First-principles data

Q: What does optB86b-vdW give for mercury replacing aluminum in Y₃AlC (Pm-3m) (1 in 8) (remark: doubtful)?
A: The total magnetization of the cell is 0.004 μ_B and the maximum atom-resolved spin moment is 0.000 μ_B.

Task: estimate the r2SCAN result for neutral antisite nickel on the zirconium sublattice in ZrCrNi₄ (F-43m) (24-atom cell) (remark: not the ground state).
Answer: mean density of states in a window of roughly ±0.4 eV centred on E_F 0.925 states/eV per atom, electron spin polarization in an energy window around E_F -23.07 %, total magnetization of the cell 22.82 μ_B and maximum atom-resolved spin moment 3.526 μ_B

Task: estimate the PBEsol result for the (010) surface of RbNa4I5 (C2/m) (9.3 Å film).
Answer: electron affinity 2.26 eV

Task: estimate the PET-OMat-S (machine-learned potential) result for In₂GaAlTe₄ (I-42m).
Answer: wavenumber of the lowest-lying optical phonon at the Brillouin zone centre (negative if imaginary) -26.13 cm⁻¹

Q: What does HISS give for lead replacing tantalum in TiTaW₆ (P4/mmm) (1 in 4)?
A: The mean density of states in a window of roughly ±0.4 eV centred on E_F is 0.416 states/eV per atom.

Q: What does r2SCAN give for ScZrP₂ (P4/mmm)?
A: The E_f is -1.64 eV/atom.

Task: estimate the MEAM (force field) result for the Pd(111) surface (17.9 Å film).
Answer: surface energy per unit area 1.43 J/m²
Experiment gives Pd (fcc, Fm-3m) a mean surface energy of 2.1 J/m².

Task: estimate the rev-vdW-DF2 result for the HfTaGe(100) surface (P4/nmm) (9.5 Å film) (remark: doubtful: it includes the strain energy of another functional's geometry).
Answer: surface energy per unit area 2.51 J/m²

Q: What does r2SCAN give for a thin (110)-oriented layer of LaSb (about 15 Å thick, with Lu for the outermost La)?
A: The work function φ is 4.01 eV.

Q: What does PBEsol give for BaPdAgZn (R3m)?
A: The compression modulus is 51 GPa.

Q: What does HSEsol+SOC give for the (110) surface of ZrAuGa (Pnma) (5.2 Å film)?
A: The work function φ is 4.43 eV.

Task: estimate the r2SCAN result for LiAgUF₈ (I-4m2) (remark: doubtful: the cell and its end members may not have kept one structure).
Answer: ΔE_mix vs. I4/mmm Ag₂UF₈ and I4/mmm Li₂UF₈ 22.77 meV/atom

Task: estimate the N12-SX result for a thin (11-20)-oriented layer of BaTiF₆ (about 7 Å thick, with H for the outermost F).
Answer: ionization potential 7.30 eV

Task: estimate the r²SCAN+D4 result for Ba₄Ca₅Se₃Te₆ (C2) (remark: doubtful).
Answer: conduction-band effective mass 0.40 m0

Q: What does HSE06 give for HgAl₂SeTe₃ (P1)?
A: The calculated largest energy gap near the Fermi level is 1.964 eV and the calculated ε(lowest unoccupied) − ε(highest occupied) is 1.964 eV.

Task: estimate the HSE06 result for P substituting for Sn in half-Heusler TaCoSn (F-43m) (1 in 8) (remark: doubtful: it includes the strain energy of another functional's geometry).
Answer: energy of substitution -0.23 eV

Q: What does HSE06 give for Ti₄FePd₃ (P4/mmm)?
A: The mean density of states in a window of roughly ±0.2 eV centred on E_F is 0.605 states/eV per atom.

Q: What does HSE06 give for neutral antisite cobalt on the iridium sublattice in Ta₄IrCo (P4/mcc) (24-atom cell)?
A: The mean density of states in a window of roughly ±0.4 eV centred on E_F is 0.662 states/eV per atom.

Task: estimate the r2SCAN result for a thin (001)-oriented layer of SrCa₄Au₂ (about 8 Å thick (on the ordered crystal's own axes), with Y for the outermost Ca).
Answer: mean density of states in a window of roughly ±0.2 eV centred on E_F 1.127 states/eV per atom

Task: estimate the PBEsol result for the (100) surface of La2PtGa (P21/m) (17.1 Å film).
Answer: work function φ 3.25 eV

Task: estimate the r²SCAN+rVV10 result for a sheet of SnSi4C3Ge2 (Imm2) (2 layers).
Answer: average distance from each atom to its closest neighbor 2.025 Å, distance between the outermost atomic planes 28.12 Å and mean interlayer d-spacing 15.94 Å

Task: estimate the PET-OMat-S (machine-learned potential) result for the LaRh₂Si₂N(100) surface (I4/mmm) (8.0 Å film).
Answer: surface energy per unit area 1.61 J/m²

Q: What does PBEsol give for KRhF₆ (R-3m)?
A: The E_f is -1.86 eV/atom.

Q: What does LDA give for Se substituting for As (site 1 of 4) in Ga3AlAs4 (Cm) (6.25% Se)?
A: The calculated largest energy gap near the Fermi level is 0.397 eV and the calculated ε(lowest unoccupied) − ε(highest occupied) is 0.000 eV.
In experiments on Ga0.75Al0.25As (alloy, F-43m), the band gap is 1.81 eV (film, 300 K, direct, reflectivity).

Q: What does HSE06 give for the (11-20) surface of LaAuGe (P-6m2) (11.0 Å film)?
A: The mean density of states in a window of roughly ±0.2 eV centred on E_F is 0.427 states/eV per atom.

Q: What does HSE06 give for a neutral titanium vacancy in HfTi₂N₄ (Cmcm) (42-atom cell)?
A: The mean density of states in a window of roughly ±0.4 eV centred on E_F is 0.168 states/eV per atom.

Task: estimate the r2SCAN result for a neutral He interstitial in RuCoPbO6 (P312) (27-atom cell).
Answer: mean density of states in a window of roughly ±0.4 eV centred on E_F 0.350 states/eV per atom, electron spin polarization in an energy window around E_F 60.38 %, total magnetization of the cell 3.436 μ_B and maximum atom-resolved spin moment 0.948 μ_B

Task: estimate the HSE06 result for CdSbP (C2).
Answer: calculated energy gap 0.82 eV

Q: What does r2SCAN give for HfTiN₂ (C2/m)?
A: The mean density of states in a window of roughly ±0.4 eV centred on E_F is 0.379 states/eV per atom.

Q: What does HSE12s give for the tetragonal YNbO₄(101) surface (4.7 Å film)?
A: The calculated E_g (direct) is 5.522 eV.
Experimentally, bulk YNbO4 (monoclinic fergusonite, C2/c) has a band gap of 4.56 eV (powder, 300 K, diffuse reflectance).

Q: What does HSE06 give for the (11-20) surface of In3Al2P3Sb2 (R3m) (4.2 Å film)?
A: The electron affinity is 3.49 eV.

Task: estimate the LDA result for neutral antisite barium on the calcium sublattice in Ba₂SrCa (F-43m) (32-atom cell, from the pure elements).
Answer: energy of formation 0.00 eV